Simulation summary

We ran DFT-r2SCAN on CuAu-type InGaP2 ([001] axis strained uniaxially by -0.5%) and found that its volume is 22.8 Å³/atom. We ran DFT-r2SCAN on KSrCO3F (space group No. 187) (-1% equibiaxial strain in (0001)) and found that its volume is 15.8 Å³/atom. Experimentally, unstrained KSrCO3F (P-6m2) has a volume of 16.07 Å³/atom (293 K, diffraction). When O3-type NaCoO2 (-2% equibiaxial strain in (0001)) is calculated with DFT-r2SCAN, the volume is 9.0 Å³/atom. We ran DFT (LDA) on TaIr2Ga (space group I4/mmm) and found that its volume is 14.5 Å³/atom.